Task: estimate the r2SCAN meta-GGA result for B₄Li₂O₇ (I4₁cd, #110).
Answer: V/N 9.0 Å³ per atom
In experiments on it, the volume is 8.89 Å³/atom (diffraction).

Q: What does r2SCAN meta-GGA give for Ni₃Sn (Fm3̄m, #225)?
A: The square root of the Fermi-surface average of v_F² is 5.16 10⁵ m/s, the ħω_p,a is 5.99 eV, the plasma frequency along the b axis is 5.99 eV and the ħω_p,c is 5.99 eV.

Q: What does r2SCAN meta-GGA give for VIrGe (F-43m)?
A: The calculated density is 10.77 g cm⁻³, the energy relative to the most stable decomposition products is -110 meV/atom and the cohesive energy of the solid is 5.79 eV per atom.

Task: estimate the r²SCAN+rVV10 result for Nd2BiN2 (I4/mmm).
Answer: enthalpy of formation -0.86 eV per atom

Task: estimate the r2SCAN meta-GGA result for Mo₂O₉SbY (C2/c, #15).
Answer: magnetic moment per atom 0.00 Bohr magnetons per atom

Task: estimate the AMSET (on r²SCAN's bands) result for BiGaO₇SbY (Ima2, #46) (wavelength: 248, thickness: 2000, diameter: 50, bias: 3, gap: HSE06, bands: semilocal).
Answer: μe in the photodiode 23.0 cm²/Vs and photodiode hole mobility μh 4.5 cm²/Vs

Q: What does HSE06+D3 give for Cu₂Te₂V (I4̄2d, #122)?
A: The V/N is 20.8 Å³ per atom.

Task: estimate the r²SCAN+D4, from the Fermi surface result for Bi₃Po₂Te₂ (R3̄m, #166).
Answer: mean plasma energy ħω_p 4.17 eV

Q: What does Meep, on r²SCAN give for ScWB3 (Cmcm)?
A: The ER of the wire-grid polarizer (WGP) at 365 nm is 28.9 dB and the optical transmission through the wire-grid polarizer (WGP) at 365 nm is 65 %.

Q: What does r2SCAN meta-GGA give for a (213̄0) slab of Nb₈Zr (P3̄1m, #162)?
A: The electron work function is 4.00 eV.

Task: estimate the a model fitted to full electron-phonon transport (PBEsol, on bands fitted to HSE06's) result for InNaO₂ (R3̄m, #166) (carriers: electrons).
Answer: maximum n-type power factor (direction-averaged, from a model fitted to full matrix elements) 3.9 μW/(cm K²)

Q: What does HSE06+D3 give for ordered W₀.₅Mo₀.₅SeS (P3̄m1, #164)?
A: The enthalpy of formation is -0.82 eV per atom.